First-principles data

According to CHGNet 0.3.0 (machine-learned potential), β-Si3N4 [P63/m] (started as P63) has a ΔE (vs. I-43d phase) of -79.01 meV atom⁻¹. At the PET-OMat-S (machine-learned potential) level, tetragonal TaZr2N3 [I4/mmm, tetragonal] shows an atomic volume of 11.7 Å³/atom. According to LDA, cubic TaNb3 [Fm-3m, cubic] (+2% biaxial strain parallel to (001)) has a density of electronic states g(E) within roughly 0.2 eV on either side of the Fermi level of 1.467 states/eV per atom and a mean Fermi speed of 5.171 10⁵ m/s. When unstrained TiN (face-centred cubic, Fm-3m) is measured, the density is 5.4 g/cm³ (298 K). According to GGA-PBE, rock-salt TiN [Fm-3m, cubic] (+1% biaxial strain parallel to (001)) has a mass density of 5.265 g cm⁻³, a mean nearest-neighbour distance of 2.117 angstrom, a shortest N–X distance (X in the first shell) of 2.117 angstrom, a distance from nitrogen to the furthest atom in its first coordination sphere of 2.147 angstrom and an out-of-plane strain ε_⊥ for the (001) orientation of -0.392 %. According to GGA-PBE, tetragonal Mn2Fe3PdNi4 [P4mm, tetragonal] (+1% uniaxial deformation along [110]) has an atomic volume of 12.3 Å³/atom. At the LDA level, tetragonal In2GaP2Sb [I4mm, tetragonal] shows a density of electronic states g(E) within roughly 0.2 eV on either side of the Fermi level of 0.506 states/eV per atom. According to GGA-PBE, tetragonal BaSnO2S [P4/mmm, tetragonal] (at a pressure of 10 GPa) has a cell length a of 4.165 angstrom, a c of 4.855 angstrom, a mass density of 6.311 g cm⁻³ and a mean nearest-neighbour distance of 2.324 angstrom. According to HSE, HfSn3O8 [C222] (on the lattice of HfTi3O8) has a theoretical E_gap of 5.49 eV. At the GGA-PBEsol level, orthorhombic HfZrTi2Se8 [Pmm2, orthorhombic] (-2% biaxial strain parallel to (001)) shows a cell length a of 5.067 angstrom, a b of 5.069 angstrom, a c of 10.63 angstrom, a mass density of 6.067 g cm⁻³, a mean nearest-neighbour distance of 2.522 angstrom and a shortest Se–X distance (X in the first shell) of 2.491 angstrom. Experiment gives unstrained Mn3AgN (Pm-3m) an ordered moment of 3.1 μB (for Mn). At the r²SCAN level, tetragonal Mn3AgN [P-4m2, tetragonal] (+2% biaxial strain parallel to (001)) shows a density of electronic states g(E) within roughly 0.4 eV on either side of the Fermi level of 0.540 states/eV per atom and a largest single-site spin moment (m_max) of 3.615 Bohr magnetons. At the GGA-PBE level, hexagonal HfRhGe [P-62m, hexagonal] shows a density of electronic states g(E) within roughly 0.2 eV on either side of the Fermi level of 0.687 states/eV per atom. In the lab, NiFe (alloy, Fm-3m) shows an ordered moment of 2.6 μB (for Fe, neutron diffuse scattering). At the GGA-PBEsol level, monoclinic NiFe [C2/m, monoclinic] shows a density of electronic states g(E) within roughly 0.2 eV on either side of the Fermi level of 0.887 states/eV per atom, a mean Fermi speed of 2.982 10⁵ m/s, a spin polarisation near the Fermi level of -62.81 % and a largest single-site spin moment (m_max) of 2.625 Bohr magnetons.